Crystal & Space group & Case & Functional & Result & experiment \\
\hline
PdAu & R-3m & Ni substituting for Pd, under +1% of biaxial strain in the (0001) plane ({111} on the underlying cubic axes), 1 in 16 & DFT-PBEsol & unit-cell parameter a 2.846 angstrom; c 13.51 angstrom; ⟨d⟩ from the doped site to its 12 NNs 2.787 angstrom; change in cell volume per atom -0.501 % & - \\
CoNi$_2$Cu$_2$ & No. 139 & - & DFT-PBEsol & unit-cell parameter a 2.477 angstrom; c 17.49 angstrom; density ρ 9.393 g/cm³; mean nearest-neighbour (NN) spacing 2.446 angstrom; minimum nearest-neighbour distance 2.426 angstrom & - \\
SiO$_2$ & No. 140 & B$_\text{Si}$ center, 1/8 substitution & r2SCAN+D3(BJ) & unit-cell parameter a 5.602 angstrom; c 4.624 angstrom; ⟨d⟩ from the doped site to its 4 NNs 1.499 angstrom; change in cell volume per atom -1.549 % & - \\
AgCuCl$_2$ & No. 156 & - & DFT-PBE & unit-cell parameter a 3.938 angstrom; c 6.911 angstrom; density ρ 4.334 g/cm³; mean nearest-neighbour (NN) spacing 2.392 angstrom; minimum nearest-neighbour distance 2.312 angstrom & - \\
Ga$_4$AlAs$_4$Sb & No. 8 & - & DFT-PBEsol & unit-cell parameter a 21.14 angstrom; length of lattice vector b 4.075 angstrom; c 5.741 angstrom; density ρ 5.072 g/cm³; mean nearest-neighbour (NN) spacing 2.468 angstrom; lattice angle β of the conventional cell 105.7 degrees & - \\
CoPt & - & (11-20) film, about 8 Å thick ({110} on the underlying cubic axes) & DFT-PBE & unit-cell parameter a 4.581 angstrom; length of lattice vector b 4.686 angstrom; mean nearest-neighbour (NN) spacing 2.542 angstrom; thickness between the outermost atoms 6.738 angstrom & - \\
L10 NiFe & P4/mmm & - & DFT-PBEsol & unit-cell parameter a 2.467 angstrom; c 3.534 angstrom; density ρ 8.840 g/cm³; mean nearest-neighbour (NN) spacing 2.467 angstrom; minimum nearest-neighbour distance 2.467 angstrom & a = 2.533, c = 3.582 Å (tetrataenite, tetraauricupride type, primitive tetragonal cell, Z=1); NiFe (tetrataenite, P4/mmm): density = 8.275 g/cm³ (calculated from cell) \\
zincblende AlAs & No. 216 & - & DFT-PBEsol & unit-cell parameter a 5.675 angstrom; density ρ 3.704 g/cm³; mean nearest-neighbour (NN) spacing 2.457 angstrom; average distance from As to its 4 nearest neighbors 2.457 angstrom & a = 5.66 Å (298 K), density = 3.76 g/cm³ (zincblende, calculated from lattice parameter) \\
TaMoSe$_4$ & No. 164 & P$_\text{Se}$ center (site 2 of 4), 1/24 substitution & r2SCAN+D3(BJ) & unit-cell parameter a 3.377 angstrom; c 25.80 angstrom; ⟨d⟩ from the doped site to its 3 NNs 2.430 angstrom; change in cell volume per atom -0.314 % & - \\
Sn$_2$Pb$_3$SSe$_4$ & No. 8 & In$_\text{Pb}$ center (site 1 of 3), In doping level: 16.7% & DFT-r2SCAN & unit-cell parameter a 13.50 angstrom; length of lattice vector b 6.054 angstrom; c 9.591 angstrom; ⟨d⟩ from the doped site to its 6 NNs 2.991 angstrom; change in cell volume per atom -2.192 % & - \\
Zn$_5$S$_4$Te & No. 8 & - & DFT-PBEsol & unit-cell parameter a 6.738 angstrom; length of lattice vector b 3.890 angstrom; c 16.07 angstrom & - \\
nantokite (CuCl) & - & Te$_\text{Cl}$ center, 1/16 substitution & DFT-PBEsol & unit-cell parameter a 5.335 angstrom; ⟨d⟩ from the doped site to its 4 NNs 2.438 angstrom; change in cell volume per atom 2.327 % & - \\
Sn3ZnO4 & Pmm2 & - & rVV10 & unit-cell parameter a 3.889 angstrom; length of lattice vector b 7.797 angstrom; c 4.841 angstrom; density ρ 5.492 g/cm³; mean nearest-neighbour (NN) spacing 2.141 angstrom; average distance from Sn to its 4 nearest neighbors 2.261 angstrom & - \\
HfTa$_3$C$_4$ & No. 221 & B$_\text{C}$ center (next to 2 Hf and 4 Ta), 1/16 substitution & DFT-r2SCAN & unit-cell parameter a 4.508 angstrom; ⟨d⟩ from the doped site to its 6 NNs 2.257 angstrom; change in cell volume per atom 0.510 % & - \\
CdHg$_4$ZnSe$_6$ & No. 8 & P$_\text{Se}$ center (site 4 of 4), P doping level: 16.7% & DFT-PBEsol & unit-cell parameter a 7.307 angstrom; length of lattice vector b 12.68 angstrom; c 7.333 angstrom; ⟨d⟩ from the doped site to its 4 NNs 2.421 angstrom; change in cell volume per atom -3.000 % & - \\
Ga$_3$AlN$_2$P$_2$ & No. 156 & C$_\text{N}$ center (next to 3 Al and 1 Ga), 1/8 substitution & DFT-PBEsol & unit-cell parameter a 3.457 angstrom; c 11.79 angstrom; ⟨d⟩ from the doped site to its 4 NNs 2.012 angstrom; change in cell volume per atom -0.169 % & - \\
CsLiBr$_2$ & No. 129 & - & DFT-PBE & unit-cell parameter a 5.229 angstrom; c 10.12 angstrom; density ρ 3.595 g/cm³; mean nearest-neighbour (NN) spacing 2.870 angstrom; minimum nearest-neighbour distance 2.518 angstrom & - \\
LiBeAs & No. 129 & P$_\text{As}$ center, 1/8 substitution & DFT-PBEsol & unit-cell parameter a 3.711 angstrom; c 6.159 angstrom; ⟨d⟩ from the doped site to its 4 NNs 2.237 angstrom; change in cell volume per atom -1.237 % & - \\
In$_3$GaSe$_2$S$_2$ & No. 156 & - & PBE+D3(BJ) & unit-cell parameter a 3.884 angstrom; c 16.41 angstrom; density ρ 4.931 g/cm³; mean nearest-neighbour (NN) spacing 2.552 angstrom; average distance from S to its 3 nearest neighbors 2.535 angstrom & - \\
TaWTe4 & P-6m2 & - & rev-vdW-DF2 & unit-cell parameter a 3.616 angstrom; c 13.98 angstrom & - \\
Ge$_3$Si$_3$N$_8$ & No. 6 & Al$_\text{Si}$ center (site 1 of 3), 1/6 substitution & DFT-PBEsol & unit-cell parameter a 7.855 angstrom; length of lattice vector b 3.003 angstrom; c 7.874 angstrom; ⟨d⟩ from the doped site to its 4 NNs 1.851 angstrom; change in cell volume per atom 1.636 % & - \\
HfTiMo$_2$Si$_4$ & No. 25 & - & DFT-PBE & unit-cell parameter a 3.029 angstrom; length of lattice vector b 7.935 angstrom; c 5.233 angstrom & - \\
Gd$_2$O$_2$Se & No. 164 & F$_\text{O}$ center, F doping level: 8.33% & DFT-PBEsol & unit-cell parameter a 3.867 angstrom; c 6.814 angstrom; ⟨d⟩ from the doped site to its 4 NNs 2.413 angstrom; change in cell volume per atom 0.835 % & - \\
Hf$_3$CN$_2$ & No. 164 & - & DFT-PBEsol & unit-cell parameter a 3.210 angstrom; c 7.824 angstrom & - \\
Cd4SSe2Te & Pm & - & DFT-PBEsol & unit-cell parameter a 7.058 angstrom; length of lattice vector b 4.324 angstrom; c 7.497 angstrom & - \\
YSc$_5$N$_6$ & No. 10 & - & DFT-r2SCAN & unit-cell parameter a 5.612 angstrom; length of lattice vector b 3.238 angstrom; c 7.931 angstrom & - \\
ZrNb$_3$C$_4$ & No. 166 & - & DFT-PBE & unit-cell parameter a 3.206 angstrom; c 31.46 angstrom & - \\
YRu2Si2 & I4/mmm & - & DFT-r2SCAN & unit-cell parameter a 4.166 angstrom; c 9.537 angstrom & a = 4.158, c = 9.546 Å (ThCr2Si2-type body-centered tetragonal, quoted experimental structure) \\
tetragonal zircon BiVO$_4$ & No. 141 & - & DFT-PBEsol & unit-cell parameter a 7.303 angstrom; c 6.412 angstrom; density ρ 6.290 g/cm³; mean nearest-neighbour (NN) spacing 1.828 angstrom; average distance from V to its 4 nearest neighbors 1.717 angstrom & a = 7.3, c = 6.457 Å (powder), density = 6.25 g/cm³ (dreyerite, X-ray) \\
HfZrC$_2$ & No. 166 & Cl$_\text{C}$ center, 1/14 substitution & DFT-PBEsol & unit-cell parameter a 3.311 angstrom; c 16.21 angstrom; ⟨d⟩ from the doped site to its 6 NNs 2.519 angstrom; change in cell volume per atom 2.804 % & - \\
TaNbAsP & No. 44 & - & DFT-r2SCAN & unit-cell parameter a 3.365 angstrom; length of lattice vector b 3.415 angstrom; c 11.58 angstrom & - \\
MoAg & No. 11 & Nb$_\text{Mo}$ center, 1/16 substitution & DFT-PBEsol & unit-cell parameter a 2.695 angstrom; length of lattice vector b 4.104 angstrom; c 5.821 angstrom; ⟨d⟩ from the doped site to its 12 NNs 2.855 angstrom; change in cell volume per atom 0.317 % & - \\